First-principles data

Within DD-PBE0, SiO2 (No. 62) is found to have a theoretical minimum direct energy gap of 9.752 eV. In the lab, SiO2 (P42/mnm) shows an optical gap of 8.75 eV (single crystal, 290 K, optical absorption threshold).

Pb4Zn2Se3Te3 (No. 8) (lattice parameters set to Pb4Cd2Se3Te3 values) was studied in HSE06, where its theoretical minimum direct energy gap equals 0.956 eV.

Mg2GeO4 (No. 74) (uniaxial strain ε = -1% along [001]) was studied in LDA, where its theoretical minimum direct energy gap equals 3.149 eV. Measurements on Mg2GeO4 (spinel, Fd-3m) find an optical gap of 5.1 eV (film, spectroscopic ellipsometry).

Within HSE06, Cd2In3GaO8 (R-3m) is found to have a theoretical minimum direct energy gap of 2.599 eV.

BaPbBO3Br (No. 143) (+2.4% (0001) biaxial strain, out-of-plane dimension fixed) was studied in PBEsol, where its theoretical minimum direct energy gap equals 4.068 eV.

RbC2N2Br (No. 12) (lattice parameters set to KC2N2Br values) was studied in M08-HX, where its theoretical minimum direct energy gap equals 8.404 eV.

B3N2As (No. 119) (at a pressure of 2.5 GPa) was studied in HSE06, where its theoretical minimum direct energy gap equals 1.978 eV.

Within r2SCAN, MgInGaO4 (R3m) (-2% biaxial strain in the (0001) plane) is found to have a theoretical minimum direct energy gap of 2.982 eV.

ilmenite-type CaSnO3 was studied in DD-RSH-CAM, where its theoretical minimum direct energy gap equals 6.426 eV.

Ca3SeC3 (No. 187) (biaxially strained by +1% in the (0001) plane) was studied in rev-vdW-DF2, where its theoretical minimum direct energy gap equals 1.874 eV.

LaZrTaO6 (No. 102) was studied in AM05, where its theoretical minimum direct energy gap equals 3.151 eV.

Within M06, InGa2PSb2 (No. 8) is found to have a theoretical minimum direct energy gap of 0.716 eV.